Calculated properties

LiSr3IrO6 (R-3c), Na substituting for Sr, 1 in 12
functional: PBEsol
DOS near EF (about ±0.4 eV): 0.379 states/eV per atom
spin polarisation in the vicinity of the Fermi level: -42.76 %
total magnetic moment per cell: 8.976 μ_B
largest on-site spin moment: 0.998 μ_B

YB6 (No. 221), Pt incorporated on the Y sublattice, 1-in-4 replacement
functional: AM05
DOS near EF (about ±0.4 eV): 0.110 states/eV per atom

Heusler GaMnCo2 (No. 225), Pb incorporated on the Ga sublattice, 1-in-8 replacement
functional: r2SCAN
DOS near EF (about ±0.4 eV): 0.787 states/eV per atom
spin polarisation in the vicinity of the Fermi level: 0.77 %
largest on-site spin moment: 3.175 μ_B

Ti2WHfO8 (No. 21)
functional: PBEsol
DOS near EF (about ±0.4 eV): 0.571 states/eV per atom
spin polarisation in the vicinity of the Fermi level: 41.76 %
largest on-site spin moment: 0.355 μ_B

Mg3Zr2 (R-3m), Cd substituting for Mg (next to 9 Mg and 3 Zr), 8.33% Cd
functional: r2SCAN+SOC
DOS near EF (about ±0.4 eV): 0.702 states/eV per atom

Al6Cu6Ti (No. 12), neutral interstitial C atom, 26-atom supercell
functional: PBEsol
DOS near EF (about ±0.4 eV): 0.314 states/eV per atom

Co2VSi3 (No. 160), Ni incorporated on the Co sublattice (next to 7 Si and 1 V), 1-in-8 replacement
functional: LDA
DOS near EF (about ±0.4 eV): 0.408 states/eV per atom

Fe9YLa2 (No. 166)
functional: r2SCAN
DOS near EF (about ±0.4 eV): 0.778 states/eV per atom
spin polarisation in the vicinity of the Fermi level: -47.17 %
largest on-site spin moment: 2.768 μ_B

Ga3NiLa (No. 107), Sn incorporated on the Ga sublattice (6-fold site), 1-in-15 replacement
functional: TM
DOS near EF (about ±0.4 eV): 0.464 states/eV per atom

Al8Ti24C15P (No. 156)
functional: r2SCAN+D3(BJ)-ATM
DOS near EF (about ±0.4 eV): 0.309 states/eV per atom

gamma′-AlNi3, Li incorporated on the Al sublattice, 1-in-8 replacement
functional: HSEsol
DOS near EF (about ±0.4 eV): 0.234 states/eV per atom
spin polarisation in the vicinity of the Fermi level: -21.26 %
total magnetic moment per cell: 9.585 μ_B
largest on-site spin moment: 0.530 μ_B

UIr2Si2 (I4/mmm)
functional: SOGGA11
DOS near EF (about ±0.4 eV): 1.312 states/eV per atom
largest on-site spin moment: 1.599 μ_B
experimental value: UIr2Si2 (CaBe2Ge2 type, P4/nmm): ordered moment = 0.1 μB (for U, neutron diffraction)

Ag4TeSe5 (I4/m)
functional: PBEsol
DOS near EF (about ±0.4 eV): 0.462 states/eV per atom

MgZr3 (Fmmm)
functional: HSE06
DOS near EF (about ±0.4 eV): 0.739 states/eV per atom

Zr13Re2Te12 (I4), middle pair
functional: TM
DOS near EF (about ±0.4 eV): 0.580 states/eV per atom

BaLaSi2 (Cmcm)
functional: PBEsol+D3(BJ)
DOS near EF (about ±0.4 eV): 0.685 states/eV per atom

paramelaconite (Cu4O3)
functional: LDA+U
DOS near EF (about ±0.4 eV): 0.053 states/eV per atom
spin polarisation in the vicinity of the Fermi level: -17.07 %
largest on-site spin moment: 0.635 μ_B
experimental value: ordered moment = 0.46 μB (for Cu, on Cu²⁺, the only magnetic site, by neutron diffraction, on a natural single crystal)

Nb5Ge2Sb (No. 69)
functional: PBEsol
DOS near EF (about ±0.4 eV): 0.572 states/eV per atom

ZrHf2C2 (No. 166)
functional: OFR2
DOS near EF (about ±0.4 eV): 0.487 states/eV per atom

SnTi2S6 (No. 162)
functional: r2SCAN+D3(BJ)
DOS near EF (about ±0.4 eV): 0.105 states/eV per atom

Ni2YSrGe4 (No. 5)
functional: HSE06
DOS near EF (about ±0.4 eV): 0.303 states/eV per atom

Ti2FeIr2PdZnGa (I212121)
functional: HISS
DOS near EF (about ±0.4 eV): 0.278 states/eV per atom
spin polarisation in the vicinity of the Fermi level: 24.93 %
largest on-site spin moment: 2.703 μ_B

Ta3MoW2Al2 (I4mm)
functional: OFR2
DOS near EF (about ±0.4 eV): 0.717 states/eV per atom
excess enthalpy over a mechanical mixture of P4/mmm Ta2WAl and P4/mmm Mo2WAl: 18.42 meV per atom

ZrHfCS (No. 186)
functional: MS-PBEl
DOS near EF (about ±0.4 eV): 0.212 states/eV per atom